DFT results

Formula & Symmetry & System & Functional & Remark & Result & measured \\
\hline
Ba2SiGe3 & Imm2 & - & PET-MAD-S 1.6 (machine-learned potential) & - & G_Hill 24.96 GPa; isotropic Young's modulus in the Voigt–Reuss–Hill (VRH) scheme 62.45 GPa; largest normal-mode wavenumber at the simulation cell's Brillouin-zone center 327.0 1/cm; enthalpy of mixing ΔH_mix from the I41/amd end members BaGe2 and BaSi2 1.265 meV per atom & - \\
Si2GeO6 & C222 & - & HSE06 & - & calculated energy gap 6.5 eV & - \\
rutile MgF2 & P42/mnm & neutral V_{F} center, 24-atom host supercell & revPBE+D3(BJ) & doubtful & net spin magnetization integrated over the cell 0.000 μ_B; highest spin moment of any atom 0.000 μ_B & - \\
MgSn3O4 & I4mm & sheet, 1 layer & PBE+D3(BJ) & - & average distance from each atom to its closest neighbor 2.085 Å; z_max − z_min of the atomic positions 2.292 Å; a 5.446 Å & - \\
Pb2GeSiO8 & Pmmm & - & MACE-MPA-0 (machine-learned potential) & - & largest normal-mode wavenumber at the simulation cell's Brillouin-zone center 722.5 1/cm & - \\
(11-20) Al4P2AsSb surface & R3m & 8.0 Å thick & r²SCAN+rVV10 & - & ionisation energy 5.4 eV & - \\
Y2TaNbO8 & C222 & - & PBEsol & - & average distance between Ta and its 6 nearest neighbours 1.991 Å & - \\
TiO2 & C2221 & neutral V_{Ti} center, 36-atom host supercell & r2SCAN & - & net spin magnetization integrated over the cell 2 μ_B; highest spin moment of any atom 0.741 μ_B & - \\
WMoS2Se2 & Pm & - & r²SCAN+rVV10 & - & CBM effective mass 0.61 m_0 & - \\
YPbPSe & P4/mmm & - & PBE & - & a 4.185 Å; lattice constant c 5.962 Å & - \\
Ti2Ni2SiGe & Pmn21 & - & LDA & - & calculated energy gap 0.0 eV & - \\
NaLiTaNbO6 & R3 & - & PBEsol & - & ΔEf -2.7 eV per atom & - \\
ordered SnS0.25Se1.75 & Pm & neutral S_{Se} center (site 2 of 7), relative to the pure elements, supercell of 24 atoms & optB88-vdW & doubtful: it includes the strain energy of another functional's geometry & defect formation enthalpy ΔHf -0.3 eV & - \\
InN & F-43m & neutral V_{In} center, supercell size: 32 atoms, chemical potential limit: In-rich & PBEsol & - & defect formation enthalpy ΔHf 6.5 eV & - \\
(0 0 1) TiN surface & - & 18.8 Å thick & MEAM (force field) & - & surface energy σ 1.3 J/m² & - \\
Y2Sc3Al3N8 & Pmm2 & - & r2SCAN & - & largest normal-mode wavenumber at the simulation cell's Brillouin-zone center 743.4 1/cm & - \\
SrEuSi4 & I-4m2 & - & r2SCAN & - & near-EF spin polarization 70.54 %; highest spin moment of any atom 6.434 μ_B & - \\
MgZn3O4 & Pm & - & PBEsol & - & a 5.186 Å; lattice parameter b 3.252 Å; lattice constant c 5.603 Å & - \\
Hf3CN2 & C2/m & P_{C} center, sublattice concentration 1/5 & r2SCAN & doubtful & substitutional energy 2.1 eV & - \\
(1 1 1) Pd surface & - & 11.2 Å thick & PBE & - & electron work function 5.2 eV & work function = 5.67 eV ((111) face, from a review of measurements) \\
(11-20) TiCu surface & P-6m2 & 4.1 Å thick & PBEsol & - & electronic density of states near the Fermi level (within about 0.2 eV) 1.346 states/eV per atom & - \\
RhPd2 & C2/m & - & PBE & - & minimum nearest-neighbour distance 2.665 Å & - \\
YRu3AlSi & P-6m2 & Sc_{Y} center, sublattice concentration 1/6 & PET-OMAD-S (machine-learned potential) & - & substitutional energy 0.6 eV & - \\
WMoS3Se & P3m1 & Fe_{Mo} center, sublattice concentration 1/4 & PBE0 & - & calculated largest spacing between adjacent energy levels near the Fermi level 0.724 eV; calculated HOMO-LUMO gap 0.724 eV; net spin magnetization integrated over the cell 2 μ_B; highest spin moment of any atom 2.988 μ_B & - \\
Si6BiGe5 & P1 & large pair separation & MACE-MPA-0 (machine-learned potential) & - & energy of the pair relative to the two isolated defects -0.269 eV & - \\
(11-20) CaV2As2 surface & P-3m1 & 7.9 Å thick & PET-OMat-S (machine-learned potential) & - & surface energy σ 1.0 J/m² & - \\
ordered Ge1.5Si1.5N4 & Pm & neutral V_{Ge} center (site 1 of 3), 28-atom host supercell & r2SCAN & - & net spin magnetization integrated over the cell 4 μ_B; highest spin moment of any atom 0.658 μ_B & - \\
(10-10) Sc2AlN3 surface & P-3m1 & 8.1 Å thick & LDA & - & ionisation energy 4.0 eV & - \\
YSc2InN4 & I-4m2 & neutral Sc_{In} center, relative to the pure elements, supercell of 32 atoms & PBEsol & - & defect formation enthalpy ΔHf -4.5 eV & - \\
VSe2 & P-3m1 & neutral v_{Se} center, 24-atom host supercell & PBE+D3(BJ) & - & average outward displacement of the defect's nearest neighbors 0.334 Å; largest displacement magnitude among host-lattice atoms 0.380 Å & - \\
H-phase Ti2CS & - & neutral V_{Ti} center, relative to the pure elements, supercell of 32 atoms & PBEsol & - & defect formation enthalpy ΔHf 5.1 eV & - \\
CaPbF4 & P21/m & - & PET-MAD-S 1.6 (machine-learned potential) & - & bulk modulus B 53 GPa & - \\